Q: What does PBE+D3(BJ) give for ordered MoSe0.75Te1.25 (Pm, No. 6)?
A: The volume per atom is 22.5 A^3/atom.

Q: What does DFT-LDA give for 1T-HfSe2 (P-3m1, No. 164) (+3% biaxial strain in the (0001) plane) (remark: without LO-TO splitting)?
A: The maximum zone-center phonon frequency (no LO-TO splitting) is 205 cm-1.

Q: What does rev-vdW-DF2 give for ordered PtSe0.5Te1.5 (P-1, No. 2)?
A: The volume per atom is 24.8 A^3/atom.

Task: estimate the DFT (PBEsol) result for ordered Sn0.3Si0.7 (R3m, No. 160) (-0.8% biaxial strain in the (0001) plane).
Answer: calculated bandgap energy 0.00 eV

Task: estimate the WC result for CoTe2 (P-3m1, No. 164).
Answer: DOS within ~0.2 eV of E_F 0.503 states/eV per atom and ⟨v_F⟩ 5.702 10⁵ m/s

Q: What does DFT (PBEsol) give for BiTe (R-3m, No. 166) (+2.25% biaxial strain in the (0001) plane)?
A: The DOS within ~0.2 eV of E_F is 0.604 states/eV per atom and the mean in-plane stress σ_∥ (positive = tensile) is 1.341 GPa.

Task: estimate the PBE+D3(BJ) result for ordered W0.25Mo0.75S0.75Se1.25 (P3m1, No. 156) (-3.6% biaxial strain in the (0001) plane).
Answer: volume per atom 17.7 A^3/atom

Q: What does DFT (PBEsol) give for FeCo3 (Cmmm, No. 65)?
A: The volume per atom is 10.6 A^3/atom.

Q: What does SCAN give for α-Sr2VO4 (I4/mmm) (+1.5% biaxial strain in the (110) plane, other dimensions held)?
A: The net spin moment is 0.14 μB per atom.

Q: What does r2SCAN+rVV10 give for ordered Ni2Ge0.5Si0.5 (P-6m2, No. 187)?
A: The DOS within ~0.2 eV of E_F is 0.578 states/eV per atom.

Q: What does DFT (PBEsol) give for cubic Sr2ZnMoO6?
A: The density is 5.825 g/cc, the mean distance to the closest neighbouring atom is 2.096 Å, the lattice constant a is 7.901 Å and the avg. NN distance at the Zn site (6 neighbors) is 2.047 Å.

Q: What does DFT-LDA give for TiNb2N3 (P-3m1)?
A: The DOS within ~0.2 eV of E_F is 0.450 states/eV per atom.

When BN (P63mc) is measured, the bulk modulus is 400 GPa (wurtzite, 300 K).
Task: estimate the PET-MAD-S 1.6+D3(BJ) (machine-learned potential) result for w-BN (P63mc, No. 186).
Answer: bulk modulus B 369 GPa

Task: estimate the WC result for wurtzite Si0.5Ge0.5 (P63mc, No. 186) (remark: doubtful: it includes the strain energy of another functional's geometry).
Answer: energy relative to the Pmm2 phase 20.82 meV per atom

Q: What does r2SCAN+D3(BJ) give for a two-dimensional structure of ordered In0.5Ga0.5S (remark: doubtful)?
A: The EA is 4.35 eV.

As measured, TiO2 (P42/mnm) has a band gap of 3.02 eV (rutile, direct).
Q: What does WC give for rutile TiO2?
A: The calculated bandgap energy is 1.82 eV.

Task: estimate the DFT-LDA result for NbW2MoTe8 (P-6m2) (remark: doubtful: it includes the strain energy of another functional's geometry).
Answer: enthalpy of formation -0.23 eV/atom

Task: estimate the r2SCAN meta-GGA result for Sc2S2Se (I-4m2, No. 119).
Answer: calculated bandgap energy 0.71 eV

Q: What does LAK give for ZrPtSe4 (P2/m) (remark: doubtful: it includes the strain energy of another functional's geometry)?
A: The enthalpy of formation is -0.81 eV/atom.

Q: What does DFT (PBE) give for ordered InGa0.5Al0.5O3 (P-6m2, No. 187) (+1.6% uniaxial strain along [0001])?
A: The static dielectric constant κ is 12.3.

Q: What does PET-OMat-S (machine-learned potential) give for ordered W0.5Mo0.5GeSi (Cm, No. 8) (+1% biaxial strain in the (001) plane)?
A: The volume per atom is 14.7 A^3/atom.

Task: estimate the MACE-MPA-0 (machine-learned potential) result for RhNiAl2 (P4/mmm, No. 123) (+2.4% uniaxial strain along [001]).
Answer: lowest optical-branch frequency at the BZ center (negative for an imaginary mode) 123.9 cm-1

Q: What does DFT-LDA give for Fe5Ni (P-6m2, No. 187) (on the lattice of Ru5Ni)?
A: The DOS within ~0.2 eV of E_F is 1.510 states/eV per atom, the spin polarization near the Fermi level is -67.93 % and the max. atomic spin moment m_s is 2.625 Bohr magnetons.

Q: What does vdW-DF-C09 give for HfVO4 (P-4m2) (at 3 GPa)?
A: The net spin moment is 0.17 μB per atom.

In the lab, W0.5Mo0.5SSe (alloy, P63/mmc) shows an optical gap of 1.74 eV (nanostructure, UV-Vis absorbance).
Q: What does PBE0@PBE give for ordered W0.5Mo0.5SSe (Pm, No. 6)?
A: The calculated bandgap energy is 1.85 eV.

Q: What does DFT-LDA give for HfVSiO6 (P3m1, No. 156) (at 10 GPa)?
A: The calculated bandgap energy is 0.00 eV.

Task: estimate the r2SCAN meta-GGA result for ordered Sc0.8In0.2N (R-3m, No. 166) (-1.5% uniaxial strain along [11-20]).
Answer: volume per atom 11.6 A^3/atom

Task: estimate the DFT-LDA result for ZrTaCSi (R3m).
Answer: DOS within ~0.2 eV of E_F 0.646 states/eV per atom and ⟨v_F⟩ 4.018 10⁵ m/s

When GaSb (F-43m) is measured, the shear modulus is 34 GPa (polycrystal, 298 K). When GaSb (cubic, F-43m) is measured, the Young's modulus is 76 GPa (298 K).
Task: estimate the DFT (PBE) result for wurtzite GaSb.
Answer: Hill shear modulus 28.39 GPa, E_VRH 70.24 GPa, elastic stiffness constant C11 86.19 GPa, elastic stiffness constant C12 28.40 GPa, elastic stiffness constant C13 18.20 GPa and elastic stiffness constant C33 98.95 GPa

Task: estimate the PET-MAD-S 1.6+D3(BJ) (machine-learned potential) result for Cd6SeSTe4 (C222) (remark: without LO-TO splitting).
Answer: maximum zone-center phonon frequency (no LO-TO splitting) 241 cm-1

Q: What does rigid-ion Morse (force field) give for GeSi3O8 (C2) (-0.8% biaxial strain in the (001) plane)?
A: The volume per atom is 14.2 A^3/atom.

Task: estimate the HSE06@PBE result for In4GaAlP6 (Pm, No. 6) (+3% uniaxial strain along [100], other dimensions held).
Answer: calculated E_g^dir 1.280 eV